Calculated properties

ZrSiO4 (I41/amd), on the r2SCAN structure by an optimally tuned hybrid with spin-orbit coupling -> calculated Eg^dir 7.88 eV
KY(TeO3)2 (Pnma, no. 62) by HSEsol -> calculated Eg^dir 4.15 eV
wurtzite cadmium sulphide, at the r2SCAN+rVV10 geometry by G0W0@PBE -> calculated Eg^dir 2.22 eV [observed: band gap = 2.53 eV (298 K)]
orthorhombic lead(II) chloride by HSEsol -> calculated Eg^dir 4.89 eV [observed: band gap = 4.88 eV (orthorhombic, 298 K)]
antifluorite sodium telluride, at the r2SCAN+rVV10 geometry by G0W0@HSE06 -> calculated Eg^dir 4.11 eV
HgF2 (mercury(II) fluoride) (Fm-3m, no. 225) by r²SCANh -> calculated Eg^dir 2.49 eV
In6S7 (hexaindium heptasulfide) (P2_1/m, no. 11) by r²SCAN0 -> calculated Eg^dir 1.66 eV [observed: band gap = 0.64 eV (single crystal, electrical conductivity and Hall coefficient against temperature)]
orthorhombic molybdenum(VI) oxide, at the r2SCAN+rVV10 geometry by G0W0@r²SCAN -> calculated Eg^dir 4.60 eV [observed: MoO3 (orthorhombic alpha-MoO3, Pnma): smallest direct gap = 3.2 eV (nanostructure, diffuse reflectance spectroscopy)]
Na3MoO4Cl (P4/nmm, no. 129) by r²SCANh -> calculated Eg^dir 5.77 eV
spinel-type mercuric potassium cyanide by vdW-DF-cx -> calculated Eg^dir 5.93 eV
1T-platinum(IV) sulfide, at the r2SCAN+rVV10 geometry by DD-RSH-CAM with spin-orbit coupling -> calculated Eg^dir 1.55 eV
Cs2ZnGe3Se8 (P212121), on the r2SCAN+rVV10 structure by mTASK -> calculated Eg^dir 2.52 eV [observed: band gap = 2.31 eV (orthorhombic)]